Computed values

compound	space group	case	experiment	theory	remark	atomic volume [Å3/atom]
C1 Si3 Ti4	Pm-3m, cubic	-	-	r²SCAN	-	15
Ga4 In1 P2 Sb3	R3m, rhombohedral	at 1 GPa	-	PET-MAD-S 1.6 (machine-learned potential)	-	26
K4PdPtS4	Cm	-	-	PET-OMAD-S (machine-learned potential)	-	24
C1 Ge1 Ti1 Zr1	P-6m2, hexagonal	-	-	MACE-MPA-0 (machine-learned potential)	-	15
Nb1 Ti2 Zn1	Fm-3m, cubic	-	-	PET-OMat-S (machine-learned potential)	-	17
Mo1 Se4 Sr1	I41/a, tetragonal	-	-	LDA+U	-	27
Sr6GeO8	Fm-3m	-	-	vdW-DF3-opt2	-	17
Al3 Ir2 Y1	P6/mmm, hexagonal	-	-	GGA-PBEsol	-	17
Ti2Al	P63/mmc	-	-	HSE	-	16
LiCuS	P63/mmc	-	-	vdW-DF-cx	-	14
Ge2 Sc1 Y1	Pm, monoclinic	-	-	vdW-DF2	-	23
Cd1 S3 Zn2	Cc, monoclinic	at 4 GPa	-	PET-OMat-S (machine-learned potential)	-	21
As2 Fe8 P1 Sb1	Imm2, orthorhombic	-	-	SCAN+rVV10	doubtful	14
Pt5GaP	P4/mmm	-	-	rMS-RPBEl	-	15
2H-WS2	-	at 3 GPa	WS2 (P63/mmc) at ambient pressure: volume = 17.68 Å³/atom (diffraction)	vdW-DF-C09	-	17
LaAu5	P6/mmm	-	-	vdW-DF3-opt1	-	21
C15 LaRh2	Fd-3m	-	volume = 18.49 Å³/atom (diffraction)	MACE-MPA-0 (machine-learned potential)	-	19
O2 Pd1 S1 Si1	Pmma, orthorhombic	at 4 GPa	-	LDA	-	11
Ti4GaGe	P-6m2	-	-	PET-MAD-S 1.6 (machine-learned potential)	-	16
Cr7Ge	Pm-3	+0.5% biaxial strain in the (001) plane	-	r²SCAN	-	12
HfZrS2Se2	Cm	+3% uniaxial strain along [010]	-	rev-vdW-DF2	-	24
Ca2NiSbO6	Fm-3m	-	-	PET-OMAD-S (machine-learned potential)	-	11
Pb5 Si3	Cm, monoclinic	-	-	rev-vdW-DF2	-	34
S2 Se1 Sn4 Te1	I-4m2, tetragonal	at 1.5 GPa	-	GGA-PBEsol	-	26